formula	space group	system	functional	result	observed
orthorhombic VMo3P4	Pmm2	[001] axis strained by +3%, remaining dimensions unchanged	PBE	density of states within about 0.2 eV of the Fermi energy 0.590 states/eV per atom; elastic strain energy 11.72 meV/atom; axial stress under uniaxial loading (tensile positive) 8.617 GPa	-
LuBa2Cu3O6	P4/mmm	-1.6% biaxial strain in the (001) plane	PET-MAD-S 1.6 (machine-learned potential)	cell volume per atom 14.3 Å3/atom	unstrained LuBa2Cu3O6 (P4/mmm): volume 14.55 Å³/atom (diffraction)